| Crystal | Space group | System | Theory | Remark | Result | expt. |
|---|---|---|---|---|---|---|
| Ra3SrTe4 | Cmmm | - | r²SCAN | doubtful | CBM effective mass 0.39 mₑ | - |
| PtPbBiO6 | P312 | - | r²SCAN | - | volume 13.9 Å³ per atom | - |
| Al2B | P6_3/mmc | - | SCAN+rVV10 | - | volume 15.4 Å³ per atom | - |
| Mg4HgSTe4 | R3m | - | r²SCAN | - | computed energy band gap 1.13 eV | - |
| AgIr7 | P4/mmm | -0.5% biaxial strain in the (110) plane | PET-OMat-S (machine-learned potential) | without LO-TO splitting | maximum zone-center phonon frequency (no LO-TO splitting) 199 cm-1 | - |
| W2STe2Se | Cm | - | rVV10 | doubtful: it relaxed to a cell whose proportions differ from the given one's by over 8% | volume 23.2 Å³ per atom | - |
| Si5Ge3Sn2 | R3m | at 4 GPa | SCAN+rVV10 | - | near-Fermi-level density of states (DOS, window half-width ≈ 0.2 eV) 0.074 states/eV per atom | - |
| K3RbZnAs2 | R3m | - | r²SCAN | - | CBM effective mass 0.26 mₑ | - |
| Mg2Cd3Se5 | I-4m2 | +1% biaxial strain in the (001) plane | PBEsol+D3 | - | volume 27.0 Å³ per atom | - |
| Ga3NPAs | P3m1 | at 10 GPa | GGA-PBEsol | - | computed energy band gap 0.00 eV | - |
| Mg2SiGeO6 | C2/m | - | MACE-MPA-0+D3(BJ) (machine-learned potential) | - | aggregate shear-wave velocity VS 4.494 km s⁻¹; Debye temperature from elastic constants 725.7 K | - |
| Ta3W2Ti | P4/mmm | - | EAM (force field) | - | lowest Γ-point phonon frequency excluding acoustic modes (imaginary reported as negative) 79.98 cm-1 | - |
| TaW5Nb2 | I4/mmm | on the lattice of TaW5Mo2 | DFT-LDA | - | near-Fermi-level density of states (DOS, window half-width ≈ 0.2 eV) 0.436 states/eV per atom | - |
| SrCoZn6 | P4/mmm | - | r²SCAN | - | mass density 6.164 g cm⁻³; ⟨dNN⟩ 2.603 Å; a-axis lattice constant 4.255 Å; lattice parameter c 8.018 Å; average distance from the Zn site to the atoms in its nearest-neighbour shell 2.708 Å | - |
| Ca2AuN | R3m | - | GGA-PBEsol | - | E_form -0.80 eV atom⁻¹ | - |
| TiZr3O8 | I-42m | - | r²SCAN | - | E_form -3.62 eV atom⁻¹ | - |
| In4Se3S3 | Cm | - | rVV10 | - | CBM effective mass 0.10 mₑ | - |
| TaWCN | P-6m2 | - | HSE | doubtful: it includes the strain energy of another functional's geometry | E_form -0.58 eV atom⁻¹ | - |
| SrYCuSe3 | Cmcm | - | r2SCAN+rVV10 | - | volume 24.1 Å³ per atom | - |
| Ca2RhPt3 | R-3m | +4.5% shear strain between [1-100] and [0001] | PET-OMat-S (machine-learned potential) | - | lowest Γ-point phonon frequency excluding acoustic modes (imaginary reported as negative) 75.51 cm-1 | - |
| Ba2LaNbO6 | C2/m | - | PET-MAD-S 1.6 (machine-learned potential) | - | volume 16.2 Å³ per atom | volume 16.10 Å³/atom (diffraction) |
| Au2ZnSiTe4 | I-4 | - | optB88-vdW | - | volume 30.7 Å³ per atom | - |
| CdSiP2 chalcopyrite | - | - | LAK | - | computed minimum direct energy gap 1.940 eV | smallest direct gap 2.71 eV (chalcopyrite, 90 K, thermoreflectance) |
| GaAlAsBi | P3m1 | - | GGA-PBEsol | - | isotropic shear modulus μ (Hill approximation) 27.11 GPa; polycrystalline Young's modulus (Hill) 69.60 GPa; c11 93.14 GPa; c12 38.78 GPa; c13 27.51 GPa; c33 109.0 GPa | - |
| Ti6PdSn | Pm-3 | - | GGA-PBEsol | - | volume 16.4 Å³ per atom | - |
| In2AlNP2 | P3m1 | - | PET-MAD-S 1.6 (machine-learned potential) | without LO-TO splitting | maximum zone-center phonon frequency (no LO-TO splitting) 692 cm-1 | - |
| Sc3InN4 | Pmmm | +2.4% biaxial strain in the (010) plane, other dimensions held | HSE | - | computed energy band gap 1.79 eV | - |
| HgZn3S2Se2 | Amm2 | - | GGA-PBEsol | - | volume 22.2 Å³ per atom | - |
| Ag2ScGaSe2Te2 | C2 | - | PET-MAD-S 1.6 (machine-learned potential) | - | lowest Γ-point phonon frequency excluding acoustic modes (imaginary reported as negative) 26.47 cm-1 | - |
| W2Mo2SeS7 | P1 | - | GFN1-xTB (tight binding) | doubtful: it relaxed to a cell whose proportions differ from the given one's by over 8% | CBM effective mass 0.84 mₑ | - |
| Ga2Al2N3Sb | Cm | - | HSE03+SOC | - | computed energy band gap 0.00 eV | - |
| Ti6SeO5 | P-62m | - | GFN1-xTB (tight binding) | - | lowest Γ-point phonon frequency excluding acoustic modes (imaginary reported as negative) -92.85 cm-1 | - |